Computed values

formula, space group, case, functional, remark, ΔEf [eV atom⁻¹], lab value
Ta2W2CN3, Imm2, -, DFT-r2SCAN, -, -0.75, -
ordered SnS0.5Se1.5, Pc, "sheet, 1-layer slab", r²SCAN+D3(BJ), -, -0.39, -
BiSbSeTe2, C2/m, "sheet, 1-layer slab", r²SCAN+rVV10, doubtful: it includes the strain energy of another functional's geometry, -0.21, -
ScCu2AlO4, P-3m1, -, DFT (LDA), -, -2.48, -
ScAg2, I4/mmm, -, PET-OMAD-S (machine-learned potential), -, -0.33, -
Mg3Zn2O5, Immm, -, MACE-MPA-0 (machine-learned potential), -, -2.27, -
Hf2Ta3, C2/m, -, PET-OMAD-S (machine-learned potential), -, 0.09, -
NiO8ICl, R3, -, r²SCAN+rVV10, -, -0.25, -
Tl3AsSeS2, Cm, -, PW91, doubtful: it includes the strain energy of another functional's geometry, -0.31, -
ordered GaP0.4As0.6, R3m, -, DFT-PBE, doubtful: it includes the strain energy of another functional's geometry, -0.37, -
NbP, I41md, -, DFT-r2SCAN, doubtful: it includes the strain energy of another functional's geometry, -1.10, -
InGaAl2O6, R32, -, SevenNet-0 (machine-learned potential), -, -2.30, -
Ni5CuAl6, Cmmm, -, SevenNet-l3i5 (machine-learned potential), -, -0.61, -
HfZrSi2O8, Imm2, -, DFT-PBEsol, -, -3.03, -
GaAlSbAs, Pm, -, DFT-PBE, -, -0.26, -
SnGeSeTe, Pm, -, DFT-PBE, doubtful: it includes the strain energy of another functional's geometry, -0.22, -
β-Si3N4, -, -, revPBE+D3(BJ), -, -1.18, "formation enthalpy -828 kJ/mol (powder, 298.15 K, fluorine combustion calorimetry)"
AuCd, R-3m, -, PET-OMat-S (machine-learned potential), -, -0.10, "AuCd (phase not stated): formation enthalpy -9.28 kcal/mol, or -0.201 eV/atom (298.15 K)"
NiPb3P4, I-42m, -, DFT-PBE, -, 0.08, -
HfSn3Se8, P2/m, "sheet, 1 layer", DFT (LDA), doubtful: it includes the strain energy of another functional's geometry, -0.50, -
ZrSn3Se3S5, P1, -, r²SCAN+D3(BJ), -, -0.77, -
NiP2SnSe6, C2, -, rev-vdW-DF2, -, -0.14, -
Ge3Si3N8, Cc, -, SevenNet-0 (machine-learned potential), -, -0.63, -
NaLiTaNbO6, R3, -, DFT-PBEsol, doubtful: it includes the strain energy of another functional's geometry, -2.62, -